DFT results

As measured, Ag3In (Pm-3m) has a volume of 17.79 Å³/atom (diffraction). Within PET-OMat-S (machine-learned potential), α′-Ag3In is found to have a volume of 19.0 Å³/atom. The P_{Al}⁰ defect in ordered Ga0.5Al0.5P [P-4m2] (32-atom cell, from the pure elements) was studied in MS2 (remark: doubtful: it includes the strain energy of another functional's geometry), where its formation energy equals 4.03 eV. Hf3 Mo2 N6 W1 [P3] was studied in PBE, where its formation energy equals -1.05 eV/atom. In experiments on Ga (Cmce), the mean surface energy is 0.77 J/m² (293 K). Within PW91, a (010)-oriented surface of Ga [Cmce] (15.3 Å film) (remark: doubtful: it includes the strain energy of another functional's geometry) is found to have a surface energy of 0.80 J/m2. Within SevenNet-l3i5 (machine-learned potential), ordered Mg0.2Zn0.8O [R3m] is found to have a bulk modulus of 130 GPa. ordered AlP0.75Sb0.25 [Cm] was studied in PBE, where its highest zone-centre vibration of the computed cell equals 423.1 cm⁻¹. As1 Sb6 Si1 Zr10 [P-31m] was studied in r2SCAN (remark: doubtful: it includes the strain energy of another functional's geometry), where its energy of mixing from Zr5SiSb3 and Zr5AsSb3 in the P63/mcm structure equals 1.439 meV/atom. Within LDA, Zr3C2N [P6322] (remark: doubtful: it includes the strain energy of another functional's geometry) is found to have an energy of mixing from ZrN and ZrC in the P63/mmc structure of 22.92 meV/atom.